AgCdSc2 (P4/mmm) by HSE → volume per atom 21.1 Å³/atom
MnWV4 (I-4m2) by r²SCAN → volume per atom 13.9 Å³/atom
GaP2 (Pa-3) by r²SCAN+D3(BJ)-ATM+SOC → volume per atom 17.6 Å³/atom
SnSe2 (Fdd2) by r²SCAN → volume per atom 35.9 Å³/atom; vs measured: SnSe2 (P-3m1): volume = 25.73 Å³/atom (diffraction)
BiKS2 (R3m) by optB88-vdW → volume per atom 28.0 Å³/atom; vs measured: BiKS2 (R-3m): volume = 27.18 Å³/atom (293 K, diffraction)
MoRh2Pt (Cmmm) by HSE → volume per atom 14.2 Å³/atom
AgCu4Pt4Ti (Pmmm), at 10 GPa by HSE → volume per atom 13.5 Å³/atom
HfN3NbZr (P3m1), -0.75% biaxial strain in the (0001) plane by r²SCAN+SOC → volume per atom 11.4 Å³/atom